{"compound": "Sc2YAlO6", "space_group": "R3", "method": "DFT-PBE", "formation energy [eV/atom]": -3.36}
{"compound": "α-As", "method": "DFT-PBE", "atomic volume [Å^3/atom]": 22.6, "measured": "volume 21.53 Å³/atom (diffraction)"}